DFT results

Task: estimate the PBEsol result for orthorhombic C<sub>3</sub>Cr<sub>4</sub>O (#65).
Answer: calculated energy band gap 0.00 eV

Task: estimate the rev-vdW-DF2 result for monoclinic sulfur (#12).
Answer: conduction-band effective mass 0.65 m_e

As measured, unstrained Al3Zr5 (I4/mcm) has a = 11.049, c = 5.396 Å. As measured, unstrained Al3Zr5 (phase not stated) has a density of 5.392 g/cm³ (X-ray density).
Q: What does r2SCAN give for tetragonal Al<sub>3</sub>Zr<sub>5</sub> (#140) (under uniaxial strain of -1.5% in the [001] direction)?
A: The a is 11.10 angstrom, the cell length c is 5.309 angstrom, the density is 5.455 g/cm^3, the avg. NN distance r<sub>NN</sub> is 2.834 angstrom, the distance from aluminum to the closest atom in its first coordination shell is 2.654 angstrom and the d<sub>max</sub> from Al to its first coordination shell is 3.106 angstrom.

Task: estimate the revPBE0 result for LiH2I (P21/m) (+0.75% biaxial strain in the (001) plane).
Answer: calculated E<sub>g</sub>^dir 6.714 eV

Q: What does PET-OMat-S (machine-learned potential) give for tetragonal Cu<sub>4</sub>Ga (#121)?
A: The volume per atom is 14.2 Å3/atom.

Task: estimate the PET-OMat-S (machine-learned potential) result for BaLa2CuS5 (I4/mcm).
Answer: lowest zone-center optical phonon frequency (negative if imaginary) 55.80 cm^-1

In the lab, Li3N (P6/mmm) shows a refractive index of 2.12 (at 589 nm, only one index listed).
Q: What does HSE06 give for Li3N (Pm-3m)?
A: The strong-absorption edge at α = 10 × 10⁴ cm⁻¹ is 3.330 eV, the R at 589 nm is 14.12 %, the 589 nm refractive index is 2.204, the k (589 nm) is 0.000, the 193 nm refractive index is 1.491 and the k (193 nm) is 0.845.

Task: estimate the HSE06 result for tetragonal CoIn<sub>6</sub> (#123) (under uniaxial strain of +2% in the [100] direction).
Answer: calculated energy band gap 0.00 eV